Computed values

TPSS predicts that Hf2ZrPbO8 (P-42m) has an onset of strong absorption (10 per μm) of 2.591 eV, a reflectance at 589 nm of 21.81 %, a refractive index at 589 nm of 2.752, an extinction coefficient at 589 nm of 0.008, a refractive index at 193 nm of 2.433 and an extinction coefficient at 193 nm of 0.994.
GGA-PBEsol gives NiPt2PdSi4 (Pm) a volume of 14.1 Å³/atom.
GGA-PBEsol predicts that Cd$_2$Be$_3$S$_3$Se$_2$ (#44) has an electron effective mass of 0.21 m_e.
mTASK gives Cs3K2AuSb2 (R-3m) (on the lattice of Cs3K2AuAs2) a calculated smallest direct gap of 2.429 eV.
BEEF-vdW gives tetradymite (Bi$_2$Te$_2$S) (+6.75% [1$\bar{1}$00]/[0001] shear strain) a calculated smallest direct gap of 0.537 eV. Experimentally, unstrained Bi2Te2S (R-3m) has a band gap of 0.22 eV (polycrystal, from the Seebeck coefficient against temperature).
GGA-PBEsol predicts that SrO$_3$ (strontium oxide) (#113) has a lowest optical phonon at the zone centre (negative if imaginary) of 84.99 cm⁻¹.
r²SCAN gives Hf$_3$Zr$_3$AgSb$_2$ (hafnium zirconium silver antimonide) (#189) a formation energy of -0.47 eV/atom.
GGA-PBEsol gives the Mn-Co-Al-Cd compound MnCo$_4$Al$_2$Cd (#47) a density of states within about 0.2 eV of the Fermi level of 0.638 states/eV per atom, a spin polarisation near the Fermi level of 24.84 %, a shear modulus (Hill average) of 90.59 GPa, a Young's modulus (Hill average) of 233.7 GPa, a largest spin moment on one atom of 2.609 μB and a Poisson's ratio (Hill average) of 0.290.
HSE predicts that ordered Pb$_3$Cd$_2$Se$_2$Te$_{0.5}$S$_{2.5}$ (#6) (uniaxial [100] strain of -4.5%) has a calculated smallest direct gap of 0.988 eV.
r2SCAN+D3(BJ) gives C$_6$H$_4$N$_2$Se (#14) a lattice constant a of 7.630 Å, a lattice constant c of 10.96 Å, a density of 1.981 g/cm³, a mean distance to the nearest neighbour of 1.197 Å, a β of the conventional cell of 108.4 ° and a shortest distance from C to its first shell of neighbours of 1.081 Å.
SG4 gives UWN$_4$ (uranium tungsten nitride) (#123) a lowest optical phonon at the zone centre (negative if imaginary) of -466.9 cm⁻¹.
PET-OMat-S (machine-learned potential) predicts that the Mg-Pd-Au compound MgPd$_4$Au$_4$ (#139) has an elastic constant C44 of 55.10 GPa, a Poisson's ratio (Hill average) of 0.361, a longitudinal speed of sound in a polycrystal of 3.740 km/s, a transverse speed of sound in a polycrystal of 1.742 km/s and an elastic Debye temperature of 229.2 K.
r²SCAN predicts that the Ti-V-Fe compound Ti$_5$VFe$_6$ (#71) (remark: doubtful) has a density of states within about 0.4 eV of the Fermi level of 0.529 states/eV per atom, a spin polarisation near the Fermi level of 47.17 % and a largest spin moment on one atom of 0.890 μB.
HSE06+D3(BJ) gives C10H2F4O2S (P-1) (at 1 GPa) a volume of 11.2 Å³/atom. Measurements on C10H2F4O2S (P-1) at ambient pressure find a volume of 11.88 Å³/atom (120 K, diffraction).
GGA-PBEsol gives Ti$_3$MoGe$_2$ (titanium molybdenum germanide) (#164) a density of states within about 0.2 eV of the Fermi level of 0.729 states/eV per atom.
SOGGA predicts that YHfPt2 (P4/mmm) has a bulk modulus of 146 GPa.
MACE-MPA-0 (machine-learned potential) predicts that MgBi$_4$O$_8$ (magnesium bismuth oxide) (#2) has a bulk modulus of 77 GPa.
r²SCAN predicts that the Pt-Al compound Pt$_2$Al$_3$ (#164) has a density of states within about 0.2 eV of the Fermi level of 0.164 states/eV per atom.
GGA-PBEsol predicts that LaLuAl2O6 (P4/mmm) has a volume of 10.3 Å³/atom.
GGA-PBEsol gives Ti7MnB8 (Cm) a density of states within about 0.4 eV of the Fermi level of 0.448 states/eV per atom.
r²SCAN predicts that MgCu$_2$TiS$_4$ (magnesium copper titanium sulfide) (#82) has a calculated smallest direct gap of 1.464 eV.
OFR2 predicts that CuGaAs2Se6 (P-31c) (remark: doubtful: it includes the strain energy of another functional's geometry) has a formation energy of -0.11 eV/atom.
r²SCAN predicts that Ge2Sb2Te3S2 (Cm) has a mean distance from the Ge site to its 6 nearest neighbours of 2.965 Å.
r2SCAN+rVV10 predicts that V2CrFe (Fm-3m) (+3% shear strain between [110] and [001]) has a density of states within about 0.2 eV of the Fermi level of 0.330 states/eV per atom and a mean Fermi velocity of 3.363 10⁵ m/s.